crystal	symmetry	case	experiment	method	result
NbTa2CN2	No. 187	-	-	PBEsol	single-crystal elastic constant C33 839.4 GPa; single-crystal elastic constant C44 194.2 GPa; intraband plasma frequency ω_p (isotropic average) 3.963 eV; free-carrier plasma energy in the ab plane 4.621 eV; ω_p ∥ c 2.101 eV; orientationally averaged ρλ figure of merit 13.77 10⁻¹⁶ Ω m²
SrGaSnH	No. 156	(0001) plane strained biaxially by +0.8%	-	PBEsol	single-crystal elastic constant C33 51.92 GPa; single-crystal elastic constant C44 32.02 GPa; strain energy 1.038 meV per atom; Voigt-Reuss-Hill Poisson ratio ν_VRH 0.187; longitudinal wave velocity of the polycrystalline aggregate 3.999 km/s; S-wave velocity of the polycrystalline material 2.481 km/s
wurtzite AlN	P63mc	-	C33 = 390 GPa, C44 = 123 GPa (hexagonal, single crystal, extracted by fitting measured SAW data, surface acoustic wave velocities), Poisson's ratio = 0.24 (ceramic, substrate material), Vickers hardness = 12 GPa (wurtzite, ceramic, 298 K), longitudinal speed of sound = 10.4 km/s, transverse speed of sound = 6.27 km/s (ceramic, density 3.23 g/cm3)	PBEsol	single-crystal elastic constant C33 355.5 GPa; single-crystal elastic constant C44 111.7 GPa; Voigt-Reuss-Hill Poisson ratio ν_VRH 0.253; Vickers hardness (empirical model) 18.09 GPa; longitudinal wave velocity of the polycrystalline aggregate 10.55 km/s; S-wave velocity of the polycrystalline material 6.068 km/s
SrAgP	No. 194	-	-	PBEsol	single-crystal elastic constant C33 79.36 GPa; single-crystal elastic constant C44 35.23 GPa; Voigt-Reuss-Hill Poisson ratio ν_VRH 0.240; longitudinal wave velocity of the polycrystalline aggregate 4.580 km/s; S-wave velocity of the polycrystalline material 2.677 km/s; Debye temperature from elastic constants 312.9 K
CaNi2Si2	No. 139	-	-	PBEsol	single-crystal elastic constant C33 185.5 GPa; single-crystal elastic constant C44 67.74 GPa; Voigt-Reuss-Hill Poisson ratio ν_VRH 0.284; longitudinal wave velocity of the polycrystalline aggregate 6.370 km/s; S-wave velocity of the polycrystalline material 3.499 km/s; Debye temperature from elastic constants 471.6 K
rutile GeO2	-	(001) plane strained biaxially by -1.2%	unstrained GeO2 (P42/mnm): C44 = 161.5 GPa (single crystal, ultrasonics); unstrained GeO2 (rutile structure, P42/mnm): C33 = 599.4 GPa (298 K); unstrained GeO2 (rutile, P42/mnm): longitudinal speed of sound = 8.56 km/s (298 K); unstrained GeO2 (tetragonal, P42/mnm): Poisson's ratio = 0.26	PBEsol	single-crystal elastic constant C33 529.3 GPa; single-crystal elastic constant C44 149.2 GPa; strain energy 3.268 meV per atom; direction-averaged in-plane stress σ_ip (positive for tension) -4.601 GPa; Voigt-Reuss-Hill Poisson ratio ν_VRH 0.273; longitudinal wave velocity of the polycrystalline aggregate 8.333 km/s
L10 PdAu	-	-	-	PBEsol	single-crystal elastic constant C33 226.0 GPa; single-crystal elastic constant C44 74.68 GPa; intraband plasma frequency ω_p (isotropic average) 6.578 eV; free-carrier plasma energy in the ab plane 6.795 eV; ω_p ∥ c 6.121 eV; orientationally averaged ρλ figure of merit 9.136 10⁻¹⁶ Ω m²
Ta2VN3	P-6m2	-	-	PBEsol	single-crystal elastic constant C33 875.5 GPa; single-crystal elastic constant C44 248.1 GPa; Voigt-Reuss-Hill Poisson ratio ν_VRH 0.210; longitudinal wave velocity of the polycrystalline aggregate 7.395 km/s; S-wave velocity of the polycrystalline material 4.481 km/s; Debye temperature from elastic constants 685.6 K